Computed values

## Sn2GeSi7 (space group R3m)
DFT (PBEsol) results
enthalpy of formation: 0.10 eV atom⁻¹

## ZrTiVN3 (space group P3m1), ε_biax = -3% in the (11-20) plane, all other strains zero
r2SCAN meta-GGA results
D(E) averaged from about 0.2 eV below to about 0.2 eV above EF: 0.451 states/eV per atom

## SrHfBi2Sb4 (space group P4/mmm), ε_biax = +3% in the (001) plane, all other strains zero
PET-MAD-S 1.6 (machine-learned potential) results
E(ε) − E(0): 18.33 meV per atom
direction-averaged in-plane stress σip (positive for tension): 3.288 GPa

## BiAlO3 (space group R-3c)
PBE+D3 results
hole eff. mass (directional harmonic avg.): 1.026 mₑ

## SnSi3CGe3 (space group Cm), ε_[100] = -1%, uniaxial
PET-OMAD-S+D3(BJ) (machine-learned potential) results
atomic volume: 18.7 Å³/atom

## Nb2Si2Ge3C (space group Fmm2)
PET-OMat-S (machine-learned potential) results
enthalpy of formation: 0.26 eV atom⁻¹

## Nb5TiC3B3 (space group P3m1), at 7.5 GPa
r2SCAN meta-GGA results
a: 3.241 angstrom
c-axis length: 14.82 angstrom
density: 7.155 g/cm³
average nearest-neighbor distance: 2.196 angstrom
Ti-site bond length averaged over the 6 nearest neighbours: 2.135 angstrom

## Al2PAs (space group P-4m2), +1.8% shear strain between [100] and [001]
PET-MAD-S 1.6 (machine-learned potential) results
E(ε) − E(0): 1.338 meV per atom
shearing stress (τ): 1.061 GPa

## Ba3Al2Pb2 (space group Immm)
vdW-DF-C09 results
elastic Debye temperature θD: 180.6 K

## SrPbZr2O6 (space group Pmm2)
r2SCAN meta-GGA results
calculated Eg: 3.81 eV

## ordered PtSi0.25Ge0.75 (space group Pm)
DFT (PBEsol) results
D(E) averaged from about 0.2 eV below to about 0.2 eV above EF: 0.459 states/eV per atom

## Y3GaN4 (space group P3m1), at 8 GPa
DFT-LDA results
remark: doubtful
atomic volume: 14.4 Å³/atom

## HfTi6N7 (space group C2/m)
DFT (PBE) results
atomic volume: 9.9 Å³/atom

## RbSb2 (space group C2/m)
DFT (PBE) results
calculated Eg: 0.27 eV

## AlB3N4 (space group P3m1), (11-20)-plane biaxial strain: +1%
DFT (PBE) results
electron effective mass: 0.77 mₑ

## ordered Ba0.5Sr0.5TiO3 (space group P4/mmm)
DFT (PBEsol) results
calculated direct band gap: 2.012 eV
lab value: Ba0.5Sr0.5TiO3 (alloy, Pm-3m): smallest direct gap = 3.96 eV (film, optical transmittance)

## Ti3O5 (trititanium pentaoxide) (space group C2/m), ε_biax = +1% in the (100) plane, all other strains zero
r2SCAN meta-GGA results
average nearest-neighbor distance: 1.956 angstrom
minimum distance from O to its nearest neighbors: 1.892 angstrom
maximum first-shell bond length around oxygen: 2.180 angstrom

## IrRhCu6 (space group P-6m2), at 4 GPa
DFT-LDA results
D(E) averaged from about 0.2 eV below to about 0.2 eV above EF: 0.888 states/eV per atom

## L11 NiCu (space group R-3m)
PET-OMat-S (machine-learned potential) results
atomic volume: 11.2 Å³/atom

## Pb6Se5Te (space group P-6m2)
DFT (PBEsol) results
density: 6.795 g/cm³
average nearest-neighbor distance: 3.003 angstrom
a: 5.213 angstrom
c-axis length: 18.33 angstrom
Pb-site bond length averaged over the 4 nearest neighbours: 3.014 angstrom

## Mg5ZnO6 (space group C2/m)
DFT (PBEsol) results
minimum optical phonon frequency ω_min at the Γ point (imaginary modes negative): 138.9 cm^-1
direction-averaged optical dielectric constant: 3.444
orientationally averaged refractive index in the long-wavelength limit: 1.856

## SbTe3 (space group R3m)
PBEsol+SOC results
calculated Eg: 0.00 eV

## 2H-CuScO2 (space group P63/mmc)
DFT (PBE) results
atomic volume: 13.1 Å³/atom
lab value: volume = 12.78 Å³/atom (11 K, diffraction)

## In2BAlN4 (space group I-4)
r2SCAN meta-GGA results
enthalpy of formation: -0.57 eV atom⁻¹